Calculated properties

When CZGSe (Cu₂ZnGeSe₄) (I4̄, tetragonal) is calculated with LAK, the heat of formation is -0.5 eV per atom.

Experimentally, GaInO3 (β-Ga2O3 type, C2/m) has a band gap of 3.3 eV (approximate). When hexagonal GaInO₃ (single point on the r2SCAN geometry) is calculated with DD-RSH-CAM with spin-orbit coupling, the calculated minimum vertical gap between the valence and conduction bands is 4.70 eV.

When dipotassium sulfide (K₂S) (Fm3̄m, cubic) is calculated with r2SCAN0, the calculated minimum vertical gap between the valence and conduction bands is 4.37 eV.

Experiment gives ZnCO3 (R-3c) a formation enthalpy of -813 kJ/mol (298 K). When smithsonite (zinc(II) carbonate) (R3̄c, rhombohedral) is calculated with vdW-DF3-opt2, the heat of formation is -1.6 eV per atom.

We ran r2SCAN+rVV10 on 9R-BaRuO3 (R-3m) and found that its heat of formation is -2.1 eV per atom.

Experimentally, BRe3 (Cmcm) has a = 2.89, b = 9.313, c = 7.258 Å (diffraction, on the paper's own axes). We ran PBE0 on BRe₃ (Cmcm, orthorhombic) and found that its length of lattice vector a is 2.885 Å, its b lattice parameter is 9.286 Å and its cell parameter along the c axis is 7.277 Å.

In the lab, SnTe (Fm-3m) shows a formation enthalpy of -61.2 kJ/mol (NaCl structure (B1), 298 K). When NaCl-type tin monotelluride is calculated with AM05, the heat of formation is -0.3 eV per atom.

In experiments on Ag8SiS6 (Pna21), a = 15.024, b = 7.428, c = 10.533 Å (diffraction, on the paper's own axes). We ran vdW-DF3-opt2 on Ag8SiS6 (Pna21) (remark: it relaxed far from the starting structure) and found that its length of lattice vector a is 15.015 Å, its b lattice parameter is 7.401 Å and its cell parameter along the c axis is 10.509 Å.

In experiments on GaAs (F-43m), the bulk modulus is 75.5 GPa (zincblende, 300 K). When gallium(III) arsenide (GaAs) is calculated with rev-vdW-DF2, the bulk modulus K is 63 GPa.

Measurements on HfMo2 (Fd-3m) find a = 7.577 Å (diffraction). When C15 HfMo₂ is calculated with GGA-PBEsol, the length of lattice vector a is 7.496 Å.

We ran BLYP on CoCO3 (R-3c) and found that its spin moment per Co atom is 2.50 μ_B.

When B1 lanthanum monosulphide is calculated with BEEF-vdW, the TO phonon frequency at Γ is 248 cm^-1.

When VBO3 (R-3c) is measured, a = 4.573, c = 14.32 Å (diffraction). When calcite-type vanadium(III) borate is calculated with vdW-DF-cx, the length of lattice vector a is 4.614 Å and the cell parameter along the c axis is 14.396 Å.

When C (Fd-3m) is measured, the zone-centre LO phonon is 39.9 THz (diamond, 300 K, degenerate TO/LO mode, Raman spectroscopy). We ran BLYP on diamond (carbon) and found that its frequency of the highest optical mode at Γ with LO–TO splitting is 1261 cm^-1.

Experimentally, CoFe2Ga (Fm-3m) has a volume of 11.99 Å³/atom (diffraction). When inverse Heusler CoFe₂Ga is calculated with LAK, the average volume per atom is 13 Å³ per atom.

In the lab, BaCoF4 (Cmc21) shows a = 4.21 Å (on the paper's own axes). We ran r2SCAN0 on BaCoF₄ (Cmc2₁, orthorhombic) and found that its length of lattice vector a is 4.172 Å, its b lattice parameter is 14.519 Å and its cell parameter along the c axis is 5.854 Å.